{"compound": "Ru4GeSi3", "space_group": "R3", "method": "PBE", "enthalpy of formation [eV atom⁻¹]": -0.53}
{"compound": "Ta2CN", "space_group": "No. 156", "system": "-3% biaxial strain parallel to (0001)", "method": "r2SCAN", "out-of-plane strain normal to (0001) [%]": 2.613}
{"compound": "CrRuCuGa", "space_group": "No. 99", "system": "at 12 GPa", "method": "r2SCAN", "net magnetic moment μ [μB/atom]": 0.00}
{"compound": "YScInN3", "space_group": "No. 107", "system": "-2% biaxial strain parallel to (100)", "method": "WC", "remark": "doubtful", "CBM effective mass [m_e]": 0.27}
{"compound": "LaTaO4", "space_group": "P2/c", "system": "-1% uniaxial strain along [001]", "method": "r2SCAN", "maximum first-shell bond length around tantalum [angstrom]": 2.208, "average transverse strain [%]": 0.365}
{"compound": "MgSiO3", "space_group": "No. 72", "method": "PBE+D4+U", "mean high-frequency relative permittivity": 2.362, "isotropically averaged refractive index n(λ → ∞)": 1.537, "lab value": "MgSiO3 (Pbca): electronic permittivity = 2.76 (along a, 60 K, polarised infrared reflectance); MgSiO3 (clinoenstatite): refractive index = 1.66 (at 589 nm, single listed index)"}
{"compound": "LuTaO4", "space_group": "No. 115", "method": "PBE", "remark": "doubtful", "CBM effective mass [m_e]": 0.68}
{"compound": "Bi3SbS3Te3", "system": "sheet, -1% biaxial strain in its plane", "method": "PBE", "reciprocal of the direction-averaged inverse hole effective mass [m_e]": 0.333, "strain energy [meV/atom]": 1.658, "mean normal membrane stress (tension positive) [N/m]": -0.854}
{"compound": "HfCl4", "space_group": "P2/c", "system": "-1% uniaxial strain along [100]", "method": "LDA", "strain energy [meV/atom]": 0.181, "uniaxial tensile stress (negative in compression) [GPa]": -0.229}
{"compound": "Ti2Ru2AsP", "space_group": "No. 174", "method": "LDA", "calculated band gap [eV]": 0.00}
{"compound": "Zn4Sn2SiGeN8", "space_group": "No. 1", "method": "SevenNet-0 (machine-learned potential)", "atomic volume [Å³/atom]": 12.6}
{"compound": "wurtzite CuI", "space_group": "No. 186", "method": "r2SCAN+D3(BJ)", "remark": "doubtful: it includes the strain energy of another functional's geometry", "relative energy vs. the sphalerite-type polymorph [meV/atom]": 2.40}